Simulation summary

With LDA, we obtain for CdI2-type platinum(IV) selenide a volume of 19.2 Å³ per atom. As measured, it has a volume of 20.18 Å³/atom (diffraction).